α-PbCl2-type MnF2; a study of an altermagnet's splitting in HSE06 (with r2SCAN+U's k-mesh correction) (remark: from a coarse k-mesh); mean altermagnetic splitting in HSE06: 0.008 eV
Y3Ni7Be2 intermetallic (R-3m); DFT-PBEsol; formation energy: -0.47 eV per atom
Lu3Mn3Ga2Si (lutetium manganese gallium silicide) (P-62m); DFT (r2SCAN); formation energy: -0.54 eV per atom
SCl3 (C2/m); r2SCAN+D4; computed least direct gap: 1.86 eV
Cr2Mo2N5 (I4/mmm); r2SCANh; volume: 10.0 Å³ per atom
Ba2SrNb2O8 (barium strontium niobium oxide) (C2/m); DFT (r2SCAN); net magnetic moment: 0.00 μB per atom
TlInBr2 (thallium indium bromide) (Pmma); hybrid DFT (HSE06); computed least direct gap: 2.07 eV
Ta3CN (P3m1); DFT (r2SCAN); formation energy: -0.83 eV per atom
Co2FeO4 (I41/amd); r2SCAN+U; largest atomic moment: 3.73 μB; magnetisation: 0.32 T; size of the spin polarisation at Fermi level: 100 %; lead of parallel spins over the best other order: -179 meV per magnetic atom [experiment: Co2FeO4 (spinel, Fd-3m): saturation moment per atom = 0.14 μB (0 K)]
Ba2PdCl2 (barium palladium chloride) (P-3m1); DFT-PBE; formation energy: -1.68 eV per atom
Cs2PdI2Br4 (I4/mmm); r2SCAN+rVV10; shear modulus: 8 GPa; Young's modulus: 22 GPa
CuGaO2 (copper gallium oxide) (Pna2_1); r2SCANh; formation energy: -1.38 eV per atom
SrMnIrO6 (P-31c), transition: Néel; r2SCAN linear response; Curie-Weiss temperature by linear response: -632 K; magnon bandwidth by linear response: 100 meV; magnon speed by linear response: 30.7 km/s
ZnIn2SnN4 (zinc indium tin nitride) (I-42m); DFT (r2SCAN); density: 6.71 g/cm³; energy above competing phases: 20 meV/atom; cohesive energy: 3.66 eV/atom
Na2Cd(CO3)2 (R-3); DFT (r2SCAN); shear modulus: 30 GPa; Young's modulus: 77 GPa
zircon-type HfSiO4; the Bethe-Salpeter equation (on r2SCAN's bands); binding energy of the lowest singlet exciton by the Bethe-Salpeter equation: 1.201 eV; height of the first bright exciton above the lowest singlet: 18 meV; total oscillator strength of the first bright exciton: 0.13 per nm³; best-polarised oscillator strength of the first bright exciton: 0.4 per nm³; height of the lowest singlet exciton above the lowest triplet: 101.5 meV
CaPt intermetallic (P6_3/mmc); DFT-PBE; computed band gap: 0.00 eV
Sc3MnCo2C3 (scandium manganese cobalt carbide) (Cccm); DFT (r2SCAN); net magnetic moment: 0.00 μB per atom
RbCrF3 (P3121); DFT (r2SCAN); largest atomic moment: 3.10 μB; magnetisation: 0.62 T; lead of parallel spins over the best other order: 31 meV per magnetic atom
MnTe2 (manganese telluride) (P-3m1); DFT (r2SCAN); formation energy: -0.40 eV per atom [experiment: MnTe2 (Pa-3): formation enthalpy = -124.7 kJ/mol (powder, 298 K, EMF with liquid electrolyte)]
KPt3PbS2 (R-3m); r2SCAN+rVV10; volume: 23.1 Å³ per atom
Mn2CoNiSb2 (P-4m2); DFT (r2SCAN); largest atomic moment: 3.77 μB; magnetisation: 0.83 T; size of the spin polarisation at Fermi level: 56 %; lead of parallel spins over the best other order: 75 meV per magnetic atom
La2CuPtO6 (lanthanum copper platinum oxide) (P2_1/m); r2SCAN linear response, Monte Carlo; Néel temperature by linear response: 245 K
MnCrF5 (manganese chromium fluoride) (C2/c); DFT (r2SCAN); volume: 12.8 Å³ per atom [experiment: volume = 13.26 Å³/atom (diffraction)]